PET-OMat-S+D3(BJ) (machine-learned potential) predicts that C6H20Cl2N2O10 [C2/c, monoclinic] (at 6 GPa) has an atomic volume of 7.1 Å³ per atom. Measurements on C6H20Cl2N2O10 (C2/c) at ambient pressure find a volume of 8.63 Å³/atom (150 K, diffraction).
DFT-r2SCAN gives Cd8SeS3Te4 [Pm, monoclinic] (at 3 GPa) an atomic volume of 28.9 Å³ per atom.
DFT-r2SCAN predicts that Cr2B3 [Cmcm, orthorhombic] (under uniaxial strain of +1% in the [010] direction) has an atomic volume of 7.8 Å³ per atom. As measured, unstrained Cr2B3 (Cmcm) has a volume of 8.10 Å³/atom (diffraction).
non-SCC DFTB+LJ (tight binding) gives Chevrel-phase Mo3S4 (at 3 GPa) (remark: doubtful: it relaxed to a cell whose proportions differ from the given one's by over 8%) an atomic volume of 21.0 Å³ per atom. In the lab, Mo3S4 (R-3) at ambient pressure shows a volume of 18.99 Å³/atom (diffraction).
TPSS gives AlB4N5 [I-4, tetragonal] (under uniaxial strain of +3% in the [001] direction) an atomic volume of 6.9 Å³ per atom.
mBEEF predicts that Sn3SeTe2 [I4/mmm] (at 1 GPa) has an atomic volume of 29.6 Å³ per atom.
HSEsol gives Co4InNi [P-6m2, hexagonal] (remark: doubtful) an atomic volume of 13.3 Å³ per atom.
DFT-HSE06 gives Ca2BiInS5 [Cmc21, orthorhombic] (at 2 GPa) an atomic volume of 22.7 Å³ per atom.